DFT results

| compound | symmetry | case | theory | result | lab value |
|---|---|---|---|---|---|
| HgAuS | C2/m | - | evGW0 from r2SCAN | smallest direct gap from eigenvalue self-consistent GW0 1.67 eV | - |
| Ag4SiO4 | P42/n | temperature: 300 | Boltzmann equation in PET-MAD, on a structure that the potential relaxed and DFT didn't | orientationally averaged κph at T = 300 K from the BTE with MLIP force constants 1.03 W/(m·K); BTE-calculated κ_latt in the direction of easiest heat flow at 300 K (ML interatomic potential) 1.15 W/(m·K); lowest directional lattice thermal conductivity at 300 K from the Boltzmann transport equation with a machine-learning interatomic potential 0.80 W/(m·K); lattice thermal conductivity anisotropy ratio κ_max/κ_min at 300 K (BTE, machine-learned potential) 1.44; direction-averaged LTC in the isotopically pure limit at 300 K (MLP-based phonon BTE) 1.03 W/(m·K); mean ratio of phonon linewidth to phonon frequency at 300 K from the Boltzmann equation with MLIP force constants 5.50 % | - |
| Rh7Sn | P4/mmm | - | Ziman's formula (on r2SCAN's electron-phonon coupling, with PBEsol's spin-orbit correction) | (1/ρ)(dρ/dT) of the phonon-limited resistivity at 300 K in r2SCAN with any SOC correction 0.367 % per K | - |
| Zr2InN | P63/mmc | (20-21) surface | DFT (r2SCAN) | surface energy 1.57 J m⁻² | - |
| Zn2Ge3O8(11-20) surface | P63mc | - | r2SCAN+U | valence band maximum below the vacuum level 7.31 eV | - |
| paraelectric lead bismuth niobate | - | - | DFT (r2SCAN) | electronic part of the relative permittivity at the r²SCAN level 6.45 | - |
| PdIr2F9 | P321 | - | DFT (r2SCAN) | ΔHf -1.52 eV atom⁻¹ | - |
| Ta2Te(001) surface | P4/nmm | - | r2SCAN+rVV10 | surface energy 0.26 J m⁻² | - |
| Cd3Te2S | Cc | - | HSE06+D3 | cell volume per atom 30.1 Å^3/atom | - |
| digallium tritelluride | Cc | - | DFT (r2SCAN) | electronic part of the relative permittivity at the r²SCAN level 9.63 | - |
| Na8SnO6 | P63cm | - | hybrid DFT (HSE06) | computed band gap 2.56 eV | - |
| Ba2CaC6O6N6 | R-3 | - | HSE06+D3 | cell volume per atom 12.1 Å^3/atom | volume 12.32 Å³/atom (153 K, diffraction) |